{"compound": "B₂MgO₅Sr", "space_group": "P2₁/c", "system": "(010) surface", "method": "r²SCAN", "IP [eV]": 6.01}
{"compound": "AsS₅Sc₆", "space_group": "C2/m", "method": "r²SCAN", "bulk modulus K [GPa]": 103}
{"compound": "Li3Pr4ScMo8O32", "space_group": "C2", "method": "r2SCANh", "formation energy from the elements [eV atom⁻¹]": -2.60}
{"compound": "Cl₃Cu₂I₂Li₂NaSi₄Sr₈", "space_group": "R3̄m", "method": "r2SCAN+rVV10", "formation energy from the elements [eV atom⁻¹]": -1.16}
{"compound": "ClO₃Sn₂Y", "space_group": "P4/nmm", "method": "HSE", "calculated lowest direct bandgap [eV]": 2.57}
{"compound": "Al3O3(PO4)", "space_group": "R3m", "method": "r²SCAN", "rigidity modulus [GPa]": 95.8, "E-modulus [GPa]": 246}
{"compound": "Bi₅La₃O₁₂", "space_group": "I4̄3m", "system": "(321) surface", "method": "r²SCAN", "remark": "may be polar", "surface energy γ [J/m^2]": 0.80}
{"compound": "As₂Se₃", "space_group": "R3c", "method": "r2SCAN+D4", "formation energy from the elements [eV atom⁻¹]": -0.11, "measured": "As2Se3 (P21/c): formation enthalpy = -85.9 kJ/mol (at 298 K, by fluorine combustion calorimetry)"}
{"compound": "BaCs₂Hf₂O₆", "space_group": "I4/mmm", "method": "r²SCAN", "net spin moment [μB per atom]": 0.00}
{"compound": "B₂FeMn₂", "space_group": "P4/mbm", "method": "r²SCAN", "bulk modulus K [GPa]": 222}
{"compound": "Li2TlMgSbSe4", "space_group": "Cm", "method": "G0W0 with spin-orbit coupling", "calculated E_gap [eV]": 1.21}
{"compound": "Cs2NdTbTe4", "space_group": "P2/m", "method": "r²SCAN", "remark": "4f levels left out", "calculated E_gap [eV]": 1.59}
{"compound": "Be₂SSe", "space_group": "I4̄2d", "method": "HSE06+D3", "V/N [Å³/atom]": 15.0}
{"compound": "As₂O₅", "space_group": "Pnma", "method": "HSE", "calculated E_gap [eV]": 2.95}
{"compound": "Cr₅Se₈", "space_group": "C2/m", "system": "(100) surface, slab: large", "method": "the study of adsorption in BEEF-vdW (on RPBE's structures)", "BEEF-vdW error estimate for E_ads(H) [eV]": 0.09, "BEEF-vdW ensemble spread in ΔE_ads(OH) [eV]": 0.16, "σ_BEEF-vdW(ΔE_ads(H) − ΔE_ads(OH)) [eV]": 0.12}
{"compound": "F₁₅LiTiV₂", "space_group": "R3c", "method": "r2SCAN+U+rVV10", "V/N [Å³/atom]": 11.8}
{"compound": "FePRe", "space_group": "Pnma", "method": "r²SCAN", "net spin moment [μB per atom]": 0.00}
{"compound": "Cs₂F₂GdH₄Na", "space_group": "Imm2", "method": "r2SCAN+rVV10", "remark": "the magnetic order is undecided", "net spin moment [μB per atom]": 0.70}
{"compound": "PtSnGe", "space_group": "Cmce", "method": "r²SCAN", "mass density [g/cm³]": 10.90, "formation energy with respect to competing phases [meV/atom]": 120, "cohesion energy [eV atom⁻¹]": 4.56, "total density of states (TDOS) at EF [per eV per atom]": 0.29}
{"compound": "SnSi9", "space_group": "I-4", "system": "(121) surface", "method": "r²SCAN", "surface energy γ [J/m^2]": 1.50}
{"compound": "NaAg3Ta4O12", "space_group": "R3c", "method": "r²SCAN", "mass density [g/cm³]": 8.69, "formation energy with respect to competing phases [meV/atom]": 2, "cohesion energy [eV atom⁻¹]": 6.18}
{"compound": "Be₂SeTe", "space_group": "Pna2₁", "system": "carriers: holes", "method": "HSE06 with spin-orbit coupling where it matters, at 300 K", "hole density-of-states effective mass (HSE06) [mₑ]": 0.49}
{"compound": "CsCuSe₃Sn", "space_group": "Cmcm", "method": "r2SCAN+rVV10", "bulk modulus K [GPa]": 31}
{"compound": "Al₃Mo₃O₁₁Tl", "space_group": "P6₃mc", "method": "HSE", "calculated lowest direct bandgap [eV]": 1.97, "calculated band gap in the presence of spin-orbit coupling [eV]": 1.85}